CoCaS₂O₈ (C2/m, #12) (ε = +1% along [100], all other strain components zero) was studied in r2SCAN, where its maximum spin magnetic moment on a single atom equals 2.731 μB, its ΔE vs. the undeformed cell equals 0.097 meV per atom and its σ_uniaxial (tensile > 0) equals 0.812 GPa.
palmierite-type V₂Ba₃O₈ was studied in HSE06, where its me* equals 1.78 m₀.
Within rigid-ion Morse (force field), NiMg₂O₃ (P3̄m1, #164) is found to have a wavenumber of the lowest-lying optical phonon at the Brillouin zone centre (negative if imaginary) of 168.4 cm⁻¹.
Li2MgI4 (Cmmm) was studied in LDA, where its cell volume per atom equals 28.4 Å3/atom.
Fe₂TeSeS₂ (Pm, #6) (+2% biaxial strain parallel to (100)) was studied in r2SCAN, where its cell volume per atom equals 16.9 Å3/atom.
Within MACE-MPA-0 (machine-learned potential), Al₂Tl₂Se₃S (Pm, #6) is found to have a ΔHf of -0.76 eV per atom.
Within PET-OMAD-S (machine-learned potential), Hg₄Pb₃STe₆ (R3m, #160) is found to have a cell volume per atom of 37.7 Å3/atom.
Within MS0, CSi₅ (C222, #21) (+4.5% biaxial strain parallel to (010)) is found to have a ΔE vs. the undeformed cell of 46.89 meV per atom and an average in-plane normal stress (+ tensile, − compressive) of 9.665 GPa.
InGa4Al2P7 (R3m) was studied in PBEsol, where its ΔHf equals -0.41 eV per atom.
NiSi (C2) was studied in AM05 (remark: doubtful: it includes the strain energy of another functional's geometry), where its ΔHf equals -0.40 eV per atom. Experimentally, NiSi (Pnma) has a formation enthalpy of -20.6 kcal/mol (298 K).
Within SevenNet-l3i5+D3(BJ) (machine-learned potential), Al₂CdO₄ (P2₁/m, #11) (remark: without LO-TO splitting) is found to have a highest Γ-point phonon frequency of 762 cm⁻¹.
Within BEEF-vdW, AlRuSr₂O₆ (Fm3̄m, #225) ((001) in-plane biaxial strain of +2%, no out-of-plane cell relaxation) (remark: not the ground state) is found to have a maximum spin magnetic moment on a single atom of 1.878 μB, a ΔE vs. the undeformed cell of 9.540 meV per atom and an average in-plane normal stress (+ tensile, − compressive) of 6.542 GPa.
Within PBEsol, MnSe₂ (Cmmm, #65) is found to have a D(E) averaged from about 0.2 eV below to about 0.2 eV above EF of 0.794 states/eV per atom and a maximum spin magnetic moment on a single atom of 2.392 μB. Experiment gives MnSe2 (cubic, Pa-3) an ordered moment of 5 μB (for Mn, 4.2 K).
Within GW (G0W0 from PBE), Cs₃Cl₂Br (P6̄m2, #187) (ε = +1.6% along [0001], all other strain components zero) is found to have a calculated electronic band gap of 6.83 eV.
GaAlLi₂SSe₃ (P1, #1) was studied in MACE-MPA-0 (machine-learned potential), where its cell volume per atom equals 22.9 Å3/atom.
Within SevenNet-l3i5 (machine-learned potential), HgGeTeO6 (P312) is found to have a ΔHf of -1.05 eV per atom.
hexagonal Co2Ge (P63/mmc) was studied in PBEsol, where its cell volume per atom equals 11.0 Å3/atom.
Within r2SCAN, Cr₄BC (I422, #97) (-0.8% biaxial strain parallel to (001)) is found to have a D(E) averaged from about 0.2 eV below to about 0.2 eV above EF of 0.772 states/eV per atom, a ΔE vs. the undeformed cell of 2.105 meV per atom and an average in-plane normal stress (+ tensile, − compressive) of -4.768 GPa.
Within PBEsol, Mg2Al2MnS6 (C2/m) is found to have a me* of 0.67 m₀.
Within r2SCAN, PbCd₃S₃Se (P4/mmm, #123) (fixed Cd₃HgS₃Se cell) is found to have a power reflection coefficient at 589 nm of 34.18 %, an optical constant n at 589 nm of 3.729, an optical constant n at 193 nm of 1.439 and a k at 193 nm of 1.889.
Within TM, Fe2B (I4/mcm) (+2.4% biaxial strain in the (001) plane, other dimensions held) is found to have a D(E) averaged from about 0.2 eV below to about 0.2 eV above EF of 0.626 states/eV per atom, a spin polarisation near the Fermi level of -13.99 % and a maximum spin magnetic moment on a single atom of 2.084 μB. When unstrained Fe2B (tetragonal CuAl2-type, I4/mcm) is measured, the ordered moment is 1.9 μB (for Fe).
NiTa₇ (I4/mmm, #139) (at p = 4.5 GPa) was studied in LAK, where its D(E) averaged from about 0.2 eV below to about 0.2 eV above EF equals 0.675 states/eV per atom.
Within HISS, CoU₂S₅ (C2/c, #15) ((001) in-plane biaxial strain of +4.5%, no out-of-plane cell relaxation) is found to have a maximum spin magnetic moment on a single atom of 1.869 μB.
Within r2SCAN, MnCuBaS₃ (P2₁/m, #11) (remark: doubtful: it includes the strain energy of another functional's geometry) is found to have a ΔHf of -1.23 eV per atom.